{"compound": "Ti6GeSi2", "space_group": "P31m, #157", "system": "neutral vacancy on the Ge sublattice (V_Ge), supercell of 54 atoms", "method": "HSE", "density of states within about 0.4 eV of the Fermi level [states/eV per atom]": 0.462}
{"compound": "Ga6P5Sb", "space_group": "P3m1, #156", "system": "neutral vacancy on the Sb sublattice (V_Sb), 48-atom host supercell, chemical potentials taken from the elemental phases", "method": "r²SCAN", "remark": "doubtful", "formation energy [eV]": 1.71}
{"compound": "LaY2In", "space_group": "I-4m2, #119", "system": "neutral vacancy on the In sublattice (V_In), supercell of 36 atoms", "method": "r²SCAN", "density of states within about 0.4 eV of the Fermi level [states/eV per atom]": 1.165}
{"compound": "Ca2TiPt3Si4", "space_group": "C222, #21", "system": "Pd on the Pt site (Pd_Pt) (4-fold site), site fraction 1/9", "method": "r2SCAN+rVV10", "substitution energy [eV]": 0.73}
{"compound": "BaPdI4O12", "space_group": "P1, #1", "system": "Sn on the I site (Sn_I) (site 3 of 4), with 25% tin", "method": "GGA-PBEsol", "net spin moment of the cell [μB]": 1, "largest spin moment on one atom [μB]": 0.396}
{"compound": "VW3Cr4 (110) surface", "space_group": "P4/mmm, #123", "system": "film thickness 4.2 Å", "method": "r²SCAN", "calculated band gap [eV]": 0.00}
{"compound": "CsMnVCl6 (11-20) surface", "space_group": "P312, #149", "system": "film thickness 6.3 Å", "method": "WC", "largest spin moment on one atom [μB]": 4.585}
{"compound": "AgAlS2", "space_group": "P3m1, #156", "system": "Ge on the Al site (Ge_Al), with 25% germanium", "method": "r²SCAN", "lattice constant a [Å]": 3.551, "lattice constant c [Å]": 6.837, "mean distance from the doped site to its 6 nearest neighbours [Å]": 2.512, "change in volume per atom [%]": 1.724}
{"compound": "BaSe3 (001) surface", "space_group": "Cmcm, #63", "system": "film thickness 5.8 Å", "method": "r²SCAN", "electron affinity [eV]": 3.86}
{"compound": "IrRh4", "space_group": "R-3m, #166", "method": "GGA-PBEsol", "density of states within about 0.4 eV of the Fermi level [states/eV per atom]": 1.246}
{"compound": "SiS2", "system": "(010) film, about 12 Å thick, with Se for the outermost S", "method": "GGA-PBEsol", "ionization potential [eV]": 6.26}
{"compound": "La2SeF2Cl2", "space_group": "R-3m, #166", "system": "sheet, 1 layer thick", "method": "HISS", "electron affinity [eV]": 3.55}
{"compound": "Hf2CSe", "space_group": "R3m", "method": "PET-OMAD-S (machine-learned potential)", "elastic constant C44 [GPa]": 125.2, "Poisson's ratio (Hill average)": 0.222, "longitudinal speed of sound in a polycrystal [km/s]": 5.025, "transverse speed of sound in a polycrystal [km/s]": 3.003, "elastic Debye temperature [K]": 397.0}
{"compound": "NiTa2F12", "space_group": "P-1, #2", "system": "sheet, 1 layer thick", "method": "r2SCAN+rVV10", "formation energy [eV per atom]": -3.24}
{"compound": "Hf2ZrN", "space_group": "Pnna, #52", "system": "neutral vacancy on the N sublattice (V_N), 32-atom host supercell, chemical potentials taken from the elemental phases", "method": "HSE", "remark": "doubtful: it includes the strain energy of another functional's geometry", "formation energy [eV]": 4.00}
{"compound": "TaCo2", "space_group": "Cmcm", "method": "r²SCAN", "remark": "doubtful", "volume [Å³ per atom]": 12.8, "experiment": "TaCo2 (Fd-3m): volume 12.59 Å³/atom (diffraction)"}
{"compound": "Hf4TiCrC4", "space_group": "C2/m", "system": "neutral N interstitial, 30-atom cell, from the pure elements", "method": "GGA-PBEsol", "formation energy [eV]": -3.57}
{"compound": "YAg8 (110) surface", "space_group": "I4/mmm, #139", "system": "film thickness 6.2 Å", "method": "HSE", "calculated band gap [eV]": 0.00}
{"compound": "Pd5SnTeSe", "space_group": "Cmmm", "method": "MS-PBEl", "density of states within about 0.4 eV of the Fermi level [states/eV per atom]": 0.421}
{"compound": "Zr8C4O", "space_group": "P-4m2, #115", "system": "neutral vacancy on the Zr sublattice (V_Zr) (site 1 of 4), 26-atom host supercell, chemical potentials taken from the elemental phases", "method": "r²SCAN", "formation energy [eV]": 4.44}
{"compound": "Ti2MoSeTe5", "space_group": "Cm, #8", "method": "r2SCAN+rVV10", "volume [Å³ per atom]": 26.0}
{"compound": "Mg3RhPt2", "space_group": "P-3m1, #164", "system": "neutral vacancy on the Rh sublattice (V_Rh), supercell of 48 atoms", "method": "GGA-PBEsol", "density of states within about 0.4 eV of the Fermi level [states/eV per atom]": 0.257}
{"compound": "In5GaAs2Sb4", "space_group": "Pm", "system": "P substituting for Sb (site 4 of 4), 1 in 8", "method": "GGA-PBEsol", "substitution energy [eV]": -0.03}
{"compound": "Fe2Co3", "space_group": "R-3m", "system": "(0001) surface, 8.1 Å film", "method": "EAM (force field)", "surface energy [J/m²]": 2.27}